With GFN1-xTB (tight binding), we obtain for gray tin (tin) (at 6 GPa) an average volume per atom of 32 A^3/atom. When Sn (Fd-3m) at ambient pressure is measured, the volume is 34.19 Å³/atom (diffraction). With PET-OMAD-S (machine-learned potential), we obtain for AlAg (space group R-3m) a Debye characteristic temperature from elastic data of 338.5 K. Calculations on MgCuZn4O6 (space group P3m1) (-3% biaxial strain in the (0001) plane) with DFT-PBE (remark: doubtful) yield an electronic DOS in a window of about ±0.4 eV centered on the Fermi energy of 0.242 states/eV per atom and a spin polarization near EF of -27.96 %. Calculations on HgSnSeTe (space group P-6m2) with rev-vdW-DF2 yield an average volume per atom of 36 A^3/atom. With rev-vdW-DF2, we obtain for Ge4SSeTe2 (space group Pm) (+2.25% shear strain between [100] and [010]) (remark: doubtful: the gap is so narrow that the bands may be inverted) a direction-averaged hole mass mh (harmonic mean) of 0.196 m_0. With DFT-PBE, we obtain for cubic SRO (space group Pm-3m) (remark: not the ground state) a lattice parameter a of 3.974 Å, a density of 6.263 g/cc and a ⟨dNN⟩ of 2.152 Å. When SrRuO3 (orthorhombic, Pnma) is measured, the density is 6.484 g/cm³. With DFT-r2SCAN, we obtain for RuIr2NbO8 (space group Imm2) an electronic DOS in a window of about ±0.4 eV centered on the Fermi energy of 0.388 states/eV per atom. Calculations on Co2ScSi2 (space group I4/mmm) with DFT-PBE yield a density of 5.322 g/cc, a ⟨dNN⟩ of 2.377 Å, a lattice parameter a of 3.772 Å, a unit-cell parameter c of 9.607 Å and a ⟨d⟩ from the Sc site to its 16 NNs of 2.987 Å.